Simulation summary

PtAu, (110) film, about 12 Å thick ({100} on the underlying cubic axes), with Ag for the outermost Au | PBE | electron work function 5.02 eV
MgSi(0 1 0) surface in P-1, no. 2, d_slab = 11.5 Å | PBEsol | electron work function 3.26 eV
L11 NiCu(11-20) surface, d_slab = 4.9 Å | PBEsol | electron work function 4.55 eV
CoFe(0 1 0) surface in Cmmm, no. 65, d_slab = 8.0 Å | LDA | electron work function 5.27 eV
PdAuSn₂, (10-10)-oriented slab, thickness ≈ 15 Å, Sb substituted for the outermost Sn | r²SCAN | electron work function 4.76 eV
Sn₃SeTe₂(0 1 0) surface in C2/m, no. 12, d_slab = 19.7 Å | PBEsol | electron work function 4.29 eV
Sb₂Se₂Te, neutral antimony on the selenium site in a sheet, cell size N_atoms = 35 | LDA (remark: doubtful) | electron work function 5.42 eV
SnGe in Imm2, (010) surface, 21.5 Å film, hydrogen-capped | PBE | electron work function 4.50 eV
Heusler TiRu2Al in Fm-3m, (110) surface, 8.5 Å film | PBEsol | electron work function 4.70 eV
TiSn₂Se₆ in C2/m, no. 12, nanosheet, 1 monolayer | PBE+D3(BJ) | electron work function 5.63 eV
TaNbAsP in Imm2, (010) surface, 5.1 Å film | PBE | electron work function 4.43 eV
PtNi₂CuAl₆(11-20) surface in P3m1, no. 156, d_slab = 8.2 Å | PBEsol | electron work function 4.78 eV
MoSi2-type Ti₂Zn(1 1 0) surface in I4/mmm, no. 139, d_slab = 6.4 Å | PBE | electron work function 4.18 eV
Ta2GaC MAX phase in P63/mmc, (10-10) surface, 10.7 Å film | PBEsol | electron work function 4.28 eV
L12 AuAg₃(1 1 1) surface in Pm-3m, no. 221, d_slab = 4.7 Å | PBEsol | electron work function 4.93 eV
MnFeGaAs(0 0 1) surface in P2₁, no. 4, d_slab = 14.0 Å | PBEsol | electron work function 4.51 eV
Mn3Sn in P63/mmc, (0001) surface, 8.6 Å film | PBE | electron work function 4.39 eV
NiAl(11-20) surface in R-3m, no. 166, d_slab = 8.1 Å | PBEsol | electron work function 4.36 eV [observed: NiAl (Pm-3m): work function = 4.8 eV (single crystal, (110) face)]
TaB in Cmcm, (001) surface, 7.9 Å film | PBE | electron work function 3.62 eV [observed: TaB (Cmcm): work function = 2.9 eV]
W2MoGeSi5 in Cm, (010) surface, 6.8 Å film | r²SCAN | electron work function 4.28 eV
ReCoP in Pnma, (010) surface, 5.6 Å film | PW91 | electron work function 5.13 eV
VSnSe₄ in C2/m, no. 12, nanosheet, 1 monolayer | PBE+D3(BJ) | electron work function 5.42 eV
Pt2GeSi in Pmn21, (100) surface, 7.3 Å film | PBEsol | electron work function 4.82 eV
ordered Ta₀.₂₅Nb₀.₇₅(1 1 0) surface in Fm-3m, no. 225, d_slab = 9.4 Å | PBE | electron work function 4.58 eV
TiPtSi₂, (010)-oriented slab, ≈11-Å-thick layer with the outermost Si substituted by Al, indices in the ordered crystal's lattice basis | rVV10 | electron work function 4.29 eV
FeS in P4/nmm, no. 129, nanosheet, 5-layer-thick film | PW91 (remark: doubtful) | electron work function 4.87 eV
TaMoC2 in P-6m2, (11-20) surface, 5.9 Å film | r²SCAN | electron work function 4.15 eV
PdSn, (100)-oriented slab, slab thickness of about 9 Å | PW91 | electron work function 4.32 eV
TaTiSi2, (100) film, about 10 Å thick (on the ordered crystal's own axes), with Zr for the outermost Ti | r²SCAN | electron work function 3.80 eV
AuSn₄, (001)-oriented slab, thickness ≈ 10 Å, Sb substituted for the outermost Sn | rev-vdW-DF2 | electron work function 4.37 eV
AuCu3-type YSn₃(1 1 1) surface, d_slab = 8.0 Å | WC | electron work function 4.07 eV
C40 NbSi2 in P6422, (0001) surface, 6.6 Å film | PBE | electron work function 4.07 eV [observed: NbSi2 (P6222): work function = 4.18 eV (298 K)]